First-principles data

Within PBE, a (11-20) surface slab of In2PSb (about 8 Å thick (on the ordered crystal's own axes), with As for the outermost P) is found to have a work function of 4.08 eV.
Within PBEsol, a neutral H interstitial in CdAs2 (I4122) (24-atom cell, As-rich) is found to have a formation energy of 0.91 eV.
The (010) surface of wolframite-type TaScO4 (11.3 Å film) was studied in r2SCAN, where its E_vac − E_VBM equals 7.29 eV.
Within PBE, the (11-20) surface of Ga2In3P4As (R3m, rhombohedral) (8.2 Å film) is found to have a conduction band minimum below the vacuum level of 3.91 eV.
Within r2SCAN, a neutral Ag-on-Zr antisite in ZrAg (R-3m) (32-atom cell) is found to have a mean radial displacement of the defect's first coordination shell (positive outward) of 0.003 Å and a maximum host-atom displacement Δr_max of 0.069 Å.
In8Se5S3 (Cm, monoclinic) was studied in PET-OMAD-S+D3(BJ) (machine-learned potential), where its volume per atom equals 26.3 A^3/atom.
Within WC, VMn2Al (Fm-3m) (remark: doubtful) is found to have a density of states within about 0.4 eV of the Fermi energy of 0.838 states/eV per atom, a spin polarization around the Fermi energy of -59.00 % and a max. atomic spin moment ms of 1.679 Bohr magnetons. Measurements on it find an ordered moment of 1.5 μB (for Mn, give or take 0.3, by neutron diffraction).
Mg4TeSe3 (P-43m, cubic) was studied in r²SCAN+D3(BJ) (remark: doubtful: it includes the strain energy of another functional's geometry), where its mixing energy relative to MgTe and MgSe in the F-43m structure equals 16.80 meV per atom.
Mg on the In site (site 1 of 4) in AlIn4AsSb4 (Cm, monoclinic) (1 in 12) was studied in PBEsol, where its substitution energy E_sub equals 0.10 eV.
Within PBEsol, the (11-20) surface of CdMnTe2 (P-3m1) (4.1 Å film) is found to have a surface energy per unit area of 0.16 J m⁻².
A (10-10) surface slab of CrTe (about 10 Å thick) was studied in PBEsol, where its computed energy gap equals 0.00 eV.
Y2CaTe2Se2 (P2/m, monoclinic) was studied in PBEsol, where its hole conductivity effective mass (directional harmonic mean) equals 0.298 mₑ, its isotropic shear modulus μ (Hill approximation) equals 25.52 GPa, its Hill Young's modulus EH equals 62.87 GPa, its ω_max(Γ) of the simulation cell equals 218.5 cm⁻¹, its mixing energy relative to CaY2Te4 and CaY2Se4 in the P2/m structure equals 6.327 meV per atom and its Poisson's ratio (Hill) equals 0.232.
Within PBEsol, the (001) surface of B1 CsI (3.8 Å film) is found to have a surface energy per unit area of 0.09 J m⁻².
Within PBE+D3(BJ), the (010) surface of MgZn3O4 (Amm2) (4.0 Å film) (remark: doubtful: it includes the strain energy of another functional's geometry) is found to have a surface energy per unit area of 2.85 J m⁻².
Within PBEsol, the (11-20) surface of Al2PSb (R3m) (10.3 Å film) is found to have a surface energy per unit area of 0.62 J m⁻².
The (100) surface of Hg4CdSe5 (I-4m2, tetragonal) (6.6 Å film) was studied in AM05, where its conduction band minimum below the vacuum level equals 4.35 eV.